- In4(P2S6)3 (P21/c), on the r2SCAN+rVV10 structure: G0W0@r2SCAN, plus r2SCAN's shift by spin-orbit coupling theoretical band gap E$_g$ 2.9 eV
- Ag$_2$I$_4$MoO$_{14}$ (C2/c, no. 15), geometry: r2SCAN: CAM-B3LYP theoretical band gap E$_g$ 6.2 eV
- NaCl-type lutetium(III) nitride: optB86b-vdW theoretical band gap E$_g$ 0.0 eV [experiment: band gap 1.55 eV (rock-salt)]
- O$_6$RbScSe$_2$ (P6$_3$mc, no. 186), geometry: r2SCAN: PBE0 theoretical band gap E$_g$ 6.7 eV [experiment: optical gap 4.9 eV (298 K, UV-vis diffuse reflectance)]
- rubidium metaborate (RbBO$_2$) (R$\bar{3}$c, no. 167): B3LYP theoretical band gap E$_g$ 5.7 eV
- cubic mercury difluoride: hybrid DFT (HSE06) theoretical band gap E$_g$ 2.9 eV
- wolframite-type ferrous tungstate, at the r2SCAN+U geometry: G0W0@r2SCAN+U theoretical band gap E$_g$ 1.7 eV
- beta-silver monoiodide, geometry from r2SCAN plus rVV10 nonlocal correlation: r2SCAN with spin-orbit coupling theoretical band gap E$_g$ 1.6 eV [experiment: band gap 2.8 eV]
- bismuth orthogermanate (Bi$_4$Ge$_3$O$_{12}$) (I$\bar{4}$3d, no. 220), geometry: r2SCAN: mTASK theoretical band gap E$_g$ 5.3 eV [experiment: band gap 4.1 eV (eulytite, 298 K, approximate)]
- Ge$_3$NaP$_3$ (Pmc2$_1$, no. 26): r2SCAN+rVV10 theoretical band gap E$_g$ 1.3 eV [experiment: band gap 2.06 eV (powder, diffuse reflectance)]
- indium orthovanadate-III: r2SCANh theoretical band gap E$_g$ 4.5 eV
- Ba$_2$S$_4$Zr (I4/mmm, no. 139): r2SCANh theoretical band gap E$_g$ 1.4 eV